First-principles data

According to DFT (PBEsol), SnPtSe4 (space group Imma) has an incompressibility of 36 GPa.
According to HSE06 hybrid DFT, rhombohedral NaLi2AlF6 (space group R-3) has an average volume per atom of 10.6 A^3/atom.
At the MACE-MPA-0 (machine-learned potential) level, tetragonal LaSc2In (space group P4/mmm) shows a lowest Γ-point phonon frequency excluding acoustic modes (imaginary reported as negative) of 68.80 cm⁻¹.
At the r2SCAN+D3(BJ)-ATM level, monoclinic CsGaS2 (space group C2) shows a calculated minimum direct energy gap of 3.631 eV.
At the HSE06 hybrid DFT level, IrPt2Al2 (space group P-3m1) (remark: without LO-TO splitting) shows a maximum zone-center phonon frequency (no LO-TO splitting) of 362 cm⁻¹.
According to Stillinger-Weber (force field), tetragonal Cd3Se2Te (space group I-4m2) has an average volume per atom of 29.7 A^3/atom.
At the DFT (PBEsol) level, hexagonal ScZrIn (space group P63/mmc) shows a single-crystal elastic constant C33 of 159.4 GPa, a single-crystal elastic constant C44 of 50.13 GPa, a directionally averaged bare plasma frequency of 3.535 eV, a basal-plane Drude plasma energy ħω_p of 2.591 eV, an intraband plasma energy for polarisation parallel to the c axis of 4.907 eV and a ρ0λ averaged over transport directions of 11.32 10⁻¹⁶ Ω m².
According to PET-OMat-S (machine-learned potential), rhombohedral Nb2Cr3Mo (space group R-3m) (+1% biaxial (0001) strain at constant perpendicular cell length) (remark: without LO-TO splitting) has a maximum zone-center phonon frequency (no LO-TO splitting) of 363 cm⁻¹.
According to PET-OMat-S (machine-learned potential), monoclinic MgIn2Cl4 (space group C2/m) has a formation enthalpy of -1.42 eV per atom.
According to r2SCAN+rVV10, L12 FePd3 (space group Pm-3m) (at 2.5 GPa) has a net magnetic moment μ of 1.10 Bohr magnetons per atom. Experimentally, FePd3 (Pm-3m) at ambient pressure has a saturation moment per atom of 1.147 μB (experimental moment per unit cell).
At the PET-OMAD-S (machine-learned potential) level, orthorhombic MoAlSi (space group Fdd2) (remark: without LO-TO splitting) shows a maximum zone-center phonon frequency (no LO-TO splitting) of 421 cm⁻¹.
According to DFT (PBEsol), cubic Pd7Cu (space group Fm-3m) (remark: doubtful) has a DOS within ~0.2 eV of EF of 1.498 states/eV per atom.
At the DFT (PBEsol) level, hexagonal Zr4InSnN2 (space group P-6m2) shows a lowest Γ-point phonon frequency excluding acoustic modes (imaginary reported as negative) of 66.43 cm⁻¹, a phonon-limited basal-plane resistivity at 300 K of 19.22 uOhm cm, a ρc (phonon-limited, 300 K) of 63.17 uOhm cm, an electron-phonon interaction constant lambda of 0.407 and an electron MFP at 300 K of 6.971 nm.
According to WC, tetragonal CaGaIn5 (space group P4/mmm) has a calculated band gap of 0.00 eV.
At the r2SCAN meta-GGA level, LiMgLaPd2 (space group I-4m2) (-0.8% uniaxial strain along [100]) shows a DOS within ~0.2 eV of EF of 0.463 states/eV per atom, an E_strain of 0.278 meV per atom and a longitudinal stress in uniaxial tension (+) or compression (−) of -0.494 GPa.
At the OFR2 level, CsK2TlCl4 (space group P2/m) (+0.8% biaxial strain in the (001) plane) shows an E_strain of 0.278 meV per atom and an average in-plane normal stress (+ tensile, − compressive) of 0.167 GPa.
According to DFT (PBEsol), monoclinic Ag2ZnSiSSe3 (space group Cm) has a calculated minimum direct energy gap of 0.517 eV.
According to DD-r2SCANH, N2H8AtCl (space group F-43m) has a calculated band gap of 6.04 eV.
At the DFT (PBEsol) level, tetragonal TaRuCoAl (space group P4mm) shows a basal-plane resistivity scaling figure of merit (ρ0λ) of 10.07 10⁻¹⁶ Ω m², a Poisson's ratio from the Hill-averaged bulk and shear moduli of 0.313, an aggregate compressional wave velocity VP of 5.609 km/s, a vt (polycrystal) of 2.929 km/s and a θD from the mean sound velocity of 408.3 K.
According to rVV10, TaSnS3Se (space group P3m1) has a DOS within ~0.2 eV of EF of 0.483 states/eV per atom.
According to HSE06 hybrid DFT, tetragonal Ga5NAs4 (space group I-4m2) has an electron effective mass m* of 0.06 m0.
At the AM05 level, orthorhombic ZrSi2CGe2 (space group Imm2) (+3% biaxial (100) strain at constant perpendicular cell length) shows a calculated band gap of 0.00 eV.
At the DD-RSH-CAM level, monoclinic Na2CdGeSe2S2 (space group C2) shows a calculated band gap of 3.26 eV.
At the r2SCAN meta-GGA level, orthorhombic In3P2As (space group C222) (remark: without LO-TO splitting) shows a maximum zone-center phonon frequency (no LO-TO splitting) of 324 cm⁻¹.